According to PBE+D3(BJ), sulfur-site phosphorus (PS) in NbSSe in R3m, rhombohedral (8.33% P) has an a-axis length of 3.390 Å, a lattice constant c of 18.03 Å, a mean distance between the dopant and its 3 nearest neighbours of 2.447 Å and a ΔV_atom/V_atom of 1.278 %.
At the r2SCAN level, phosphorus-site arsenic (AsP) (site 3 of 3) in Sr2Cu6P5 in Fmmm, orthorhombic (1 in 10) shows an a-axis length of 5.805 Å, a cell parameter along the b axis of 5.809 Å, a lattice constant c of 24.68 Å, a mean distance between the dopant and its 5 nearest neighbours of 2.508 Å and a ΔV_atom/V_atom of 1.306 %.
At the LDA level, gallium-site magnesium (MgGa) in GaN in Cmc2_1, orthorhombic (under +1.2% of biaxial strain in the (11-20) plane, 1 in 16) shows an a-axis length of 3.136 Å, a cell parameter along the b axis of 5.531 Å, a lattice constant c of 5.206 Å, a mean distance between the dopant and its 4 nearest neighbours of 2.037 Å and a ΔV_atom/V_atom of 0.117 %.
According to rVV10, CrNbS4 in P-6m2 (remark: doubtful) has an a-axis length of 3.241 Å and a lattice constant c of 12.14 Å.
At the PBEsol level, Ga7AlP6Sb2 in Pm, monoclinic shows an a-axis length of 9.457 Å, a cell parameter along the b axis of 3.951 Å and a lattice constant c of 9.458 Å.
At the PBE+D3(BJ) level, tin-site gallium (GaSn) in 2H-SnS2 in P-3m1, trigonal (under +1.6% of biaxial strain in the (0001) plane, 25% Ga) shows an a-axis length of 3.728 Å, a lattice constant c of 5.282 Å, a mean distance between the dopant and its 6 nearest neighbours of 2.514 Å and a ΔV_atom/V_atom of -7.590 %.
At the PBE level, a (111) slab of Be2B (about 11 Å thick) shows an a-axis length of 3.239 Å, a nearest-neighbor distance averaged over all atoms of 1.952 Å and a separation of the outermost nuclei along the surface normal of 8.845 Å.
According to r2SCAN, Ti4Si3Ge in Fmmm has an a-axis length of 7.289 Å, a cell parameter along the b axis of 7.584 Å and a lattice constant c of 8.593 Å.
According to PBEsol, Fe7CoNi6 in P4/mmm, tetragonal has an a-axis length of 2.465 Å and a lattice constant c of 24.74 Å.
According to r2SCAN, gold-site silver (AgAu) (5-fold site) in ThAu2Al2 in Cmme, orthorhombic (1 in 12) has an a-axis length of 6.213 Å, a cell parameter along the b axis of 6.228 Å, a lattice constant c of 10.42 Å, a mean distance between the dopant and its 5 nearest neighbours of 2.581 Å and a ΔV_atom/V_atom of 0.190 %.
At the PBE level, pyrite-type MgF2 shows an a-axis length of 5.011 Å, a density of 3.289 g/cm3, a nearest-neighbor distance averaged over all atoms of 2.047 Å and a shortest nearest-neighbor distance of 2.047 Å. When MgF2 (sellaite, P42/mnm) is measured, the density is 3.18 g/cm³.
At the PBE level, boron-site sulfur (SB) (next to 2 B, 3 Fe and 4 Ni) in FeNiB2 in Pmn2_1, orthorhombic (1 in 16) shows an a-axis length of 3.066 Å, a cell parameter along the b axis of 5.391 Å, a lattice constant c of 3.950 Å, a mean distance between the dopant and its 9 nearest neighbours of 2.171 Å and a ΔV_atom/V_atom of 3.191 %.
According to PBEsol, SnGeO4 in P-42_1m, tetragonal has an a-axis length of 4.599 Å and a lattice constant c of 6.117 Å.
According to PBEsol, Co substituting for Ir in fcc Ir in Fm-3m (1 in 27) has an a-axis length of 3.822 Å, a mean distance between the dopant and its 12 nearest neighbours of 2.686 Å and a ΔV_atom/V_atom of -0.876 %.
At the PBEsol level, SrInCdSb2 in P3m1, trigonal shows an a-axis length of 4.951 Å, a lattice constant c of 7.246 Å, a density of 6.027 g/cm3, a nearest-neighbor distance averaged over all atoms of 3.005 Å and a mean Sr–neighbor distance (12 nearest neighbors) of 3.597 Å.
According to PBEsol, silicon-site boron (BSi) (next to 2 Ge and 2 Si) in SiGe in I-4m2, tetragonal (1 in 15) has an a-axis length of 3.885 Å, a lattice constant c of 16.44 Å, a mean distance between the dopant and its 4 nearest neighbours of 2.090 Å and a ΔV_atom/V_atom of -2.971 %.
At the PBEsol level, phosphorus-site carbon (CP) (next to 1 Mo, 3 Ta and 2 W) in TaWMoP3 in Cm, monoclinic (16.7% C) shows an a-axis length of 8.398 Å, a cell parameter along the b axis of 3.200 Å, a lattice constant c of 6.381 Å, a mean distance between the dopant and its 6 nearest neighbours of 2.343 Å and a ΔV_atom/V_atom of -4.485 %.
At the r2SCAN level, Ru2Al3 in I4/mmm, tetragonal shows an a-axis length of 3.075 Å and a lattice constant c of 14.29 Å.
At the PBEsol level, CuPt-ordered In2PAs shows an a-axis length of 4.229 Å and a lattice constant c of 20.77 Å.
At the PBEsol level, SnSi2 in Fddd, orthorhombic shows an a-axis length of 5.780 Å, a cell parameter along the b axis of 5.780 Å, a lattice constant c of 17.53 Å, a density of 3.968 g/cm3, a nearest-neighbor distance averaged over all atoms of 2.459 Å and a mean Sn–neighbor distance (4 nearest neighbors) of 2.570 Å.
At the PBE level, LiPt in P-6m2, hexagonal shows an a-axis length of 2.759 Å and a lattice constant c of 4.267 Å. Experiment gives LiPt (P-6m2) a = 2.728, c = 4.226 Å (diffraction).
According to PBEsol, AlPO4 in I-4, tetragonal has an a-axis length of 5.022 Å, a lattice constant c of 7.427 Å, a density of 2.162 g/cm3, a nearest-neighbor distance averaged over all atoms of 1.579 Å and a shortest nearest-neighbor distance of 1.543 Å. Experimentally, AlPO4 (phase not stated) has a density of 2.56 g/cm³ (specific gravity).
According to PBE, Ag2PbHfSe4 in C2 has an a-axis length of 8.793 Å, a cell parameter along the b axis of 12.76 Å, a lattice constant c of 6.218 Å, a density of 6.176 g/cm3, a nearest-neighbor distance averaged over all atoms of 2.631 Å and a mean Hf–neighbor distance (4 nearest neighbors) of 2.537 Å.
According to PBEsol, YAlO3 in R-3c, rhombohedral has an a-axis length of 5.257 Å, a lattice constant c of 12.60 Å, a density of 5.417 g/cm3, a nearest-neighbor distance averaged over all atoms of 1.956 Å and a mean Y–neighbor distance (3 nearest neighbors) of 2.230 Å. As measured, YAlO3 (perovskite, Pnma) has a density of 5.35 g/cm³ (from unit-cell volume).
According to PBEsol, Hg substituting for Na in NaLaO2 in R-3m (1 in 7) has an a-axis length of 3.664 Å, a lattice constant c of 16.62 Å, a mean distance between the dopant and its 6 nearest neighbours of 2.755 Å and a ΔV_atom/V_atom of 1.331 %.
According to PBEsol, zinc-site aluminum (AlZn) in Mg3ZnS4 in Pm-3m, cubic (1 in 4) has an a-axis length of 5.146 Å, a mean distance between the dopant and its 6 nearest neighbours of 2.473 Å and a ΔV_atom/V_atom of 0.348 %.
According to PBEsol, a sheet of NbMoS4 has an a-axis length of 3.233 Å, a cell parameter along the b axis of 5.604 Å and a separation of the outermost nuclei along the surface normal of 3.117 Å.
At the PBEsol level, a (0001) slab of Ti3In (about 7 Å thick) shows an a-axis length of 5.829 Å, a nearest-neighbor distance averaged over all atoms of 2.847 Å and a separation of the outermost nuclei along the surface normal of 5.018 Å.
According to r2SCAN+D3(BJ), tellurium-site bismuth (BiTe) in InGaSeTe in R3m, rhombohedral (1 in 7) has an a-axis length of 4.079 Å, a lattice constant c of 24.80 Å, a mean distance between the dopant and its 3 nearest neighbours of 2.688 Å and a ΔV_atom/V_atom of -0.406 %.
At the rev-vdW-DF2 level, molybdenum-site iron (FeMo) in WMoSe2Te2 in Pm, monoclinic (1 in 4) shows an a-axis length of 5.884 Å, a cell parameter along the b axis of 3.437 Å, a lattice constant c of 7.090 Å, a mean distance between the dopant and its 6 nearest neighbours of 2.525 Å and a ΔV_atom/V_atom of -0.925 %.
According to LDA, In2AlP2As in P-3m1, trigonal has an a-axis length of 3.761 Å and a lattice constant c of 9.405 Å.
At the PBE level, Cd substituting for Mg (11-fold site) in Mg3Au in P63/mmc (under -0.8% of biaxial strain in the (0001) plane, 1 in 24) shows an a-axis length of 4.669 Å, a lattice constant c of 8.587 Å, a mean distance between the dopant and its 11 nearest neighbours of 2.970 Å and a ΔV_atom/V_atom of 0.140 %.